Formula	Space group	Case	Theory	Remark	Result	experiment
CdCN2	C2/m	-	PBE0@PBE	-	theoretical bandgap energy 4.3 eV	-
wurtzite BN	-	neutral B vacancy defect, 48-atom cell, B-rich	r2SCAN+rVV10	doubtful: it includes the strain energy of another functional's geometry	E_f 8.0 eV	-
TiO₂(B)	-	(0 0 1) facet, 6.3 Å film	Buckingham (force field)	-	surface energy 1.0 J/m²	TiO2 (rutile, P42/mnm): mean surface energy 2.2 J/m² (surface enthalpy)
rhombohedral Ir₆Pt	R3̄m, rhombohedral	substitutional In on the Ir site (site 1 of 3), 16.7% In	DFT-PBE	-	lattice parameter a 2.812 angstrom; average nearest-neighbor distance at the 12-coordinate dopant site 2.838 angstrom; relative change in volume per atom 5.063 %	-
(101̄0)-oriented β-Nb₂N surface	P3̄1m, trigonal	9.1 Å film	DFT-PBEsol	-	density of states within about 0.2 eV of the Fermi energy 0.708 states/eV per atom	-
triclinic Ga₃As₂Bi	P1, triclinic	substitutional Zn on the Ga site (site 5 of 6), 1 in 12	DFT-PBE	-	lattice parameter a 4.131 angstrom; lattice parameter b 7.434 angstrom; unit-cell edge length c 11.19 angstrom; average nearest-neighbor distance at the 4-coordinate dopant site 2.572 angstrom; relative change in volume per atom -0.702 %	-
orthorhombic Ge₂As₂O	Cmc2₁, orthorhombic	-	DFT-PBEsol	-	harmonic mean of the directional hole effective masses 0.365 m₀	-
ordered GeTe₀.₂₅Se₀.₇₅	-	two-dimensional crystal	DFT-PBE	-	formation energy per atom -0.2 eV/atom	-
(1 0 0)-oriented monoclinic ordered TiSi₀.₅Ge₁.₅ surface	C2, monoclinic	6.5 Å film	DFT-PBE	-	average nearest-neighbor distance 2.587 angstrom; slab thickness d between the centres of the outermost atoms 4.678 angstrom; minimum atomic pair distance r_min 2.529 angstrom	-
molybdite (MoO₃)	-	two-dimensional crystal, 1 layer	DFT (LDA)	-	electron affinity χ 7.1 eV	MoO3 (Pnma): electron affinity 6.4 eV
Janus PtSSe	-	-	optB88-vdW	doubtful: it relaxed to a cell whose proportions differ from the given one's by over 8%	formation energy per atom -0.5 eV/atom	-
(1 1 0)-oriented GaP surface	-	17.3 Å film	HSE06@PBE	-	theoretical bandgap energy 1.7 eV	GaP (F-43m): band gap 2.24 eV (p-type)
MnNi2Si	Fm-3m	-	DFT-PBE	-	lattice parameter a 5.696 angstrom; ρ 7.205 g/cm^3; average nearest-neighbor distance 2.466 angstrom; minimum atomic pair distance r_min 2.466 angstrom	-
hexagonal Ti₃V₂Si₃	P6₃/mcm, hexagonal	-	DFT (LDA)	-	lattice parameter a 7.223 angstrom; unit-cell edge length c 4.852 angstrom	-
trigonal BaSi₂	-	-	DFT-PBEsol	-	V/N 25 Å3/atom	volume 25.20 Å³/atom (diffraction)
(1 0 0)-oriented orthorhombic MgGeN₂ surface	Pna2₁, orthorhombic	13.8 Å film	PBE+D3	-	theoretical smallest direct gap 1.499 eV	MgGeN2 (Pna21): band gap 4.28 eV (film, optical transmittance)